Cs$_2$ZnPb (Cmcm) by HSE -> computed electronic band gap 0.82 eV
CrRh$_2$Te$_4$ (C2/m) by r²SCAN -> computed electronic band gap 0.00 eV
2H-CdI2 (P-3m1) by HSE -> computed electronic band gap 3.28 eV; vs experiment: band gap 3.48 eV (an indirect gap, at 77 K, by optical absorption, on a single crystal)
ZrAsBr (Pmmn) by r2SCAN+rVV10 -> computed electronic band gap 0.28 eV
Tl$_2$C$_6$S (R$\bar{3}$m) by HSE -> computed electronic band gap 0.00 eV
Na2Mg3Cl8 (R-3m) by HSE -> computed electronic band gap 6.58 eV
Rb$_2$PdSe$_3$S$_3$ (Pm) by HSE -> computed electronic band gap 1.76 eV
KNbWO6 (Ima2) by HSE -> computed electronic band gap 4.32 eV
Ca$_4$MnTe$_5$ (R$\bar{3}$m) by r²SCAN -> computed electronic band gap 1.80 eV
Sr$_3$Yb$_2$F$_{10}$ (I4/mmm) by HSE -> computed electronic band gap 2.12 eV
half-Heusler LiMgP (F-43m) by DD-RSH-CAM -> computed electronic band gap 2.51 eV; vs experiment: band gap 2.43 eV (optical)
MgS (Pm$\bar{3}$n) by r²SCAN -> computed electronic band gap 3.57 eV
BiAsO$_4$ (I4$_1$/amd) by GGA-PBE -> computed electronic band gap 3.35 eV
TlAgSe (P4/nmm) by r2SCANh -> computed electronic band gap 1.06 eV
NbOS (P4/nmm) by r2SCAN+rVV10 -> computed electronic band gap 0.00 eV
TlCrCl$_3$ (C2/c) by r2SCAN+U -> computed electronic band gap 0.52 eV
Ag$_2$HgSnS$_4$ (P2/m) by r2SCAN+rVV10 -> computed electronic band gap 0.00 eV; vs experiment: Ag2HgSnS4 (orthorhombic): band gap 1.38 eV (298 K)
VCl$_2$·2H$_2$O (C2/m) by HSE06+D3 -> computed electronic band gap 4.18 eV
AgGaSiS$_4$ (I222) by HSEsol -> computed electronic band gap 3.07 eV
RbBi$_2$IF$_6$ (Cmmm) by HSE -> computed electronic band gap 4.57 eV
KNO2 (Cm) by HSE -> computed electronic band gap 4.54 eV
TaFeP (Pnma) by r²SCAN -> computed electronic band gap 0.00 eV
Mg$_2$SCl$_2$ (P$\bar{3}$m1) by evGW0 -> computed electronic band gap 6.65 eV
Sc$_2$CF$_2$ (R$\bar{3}$m) by HSE -> computed electronic band gap 1.82 eV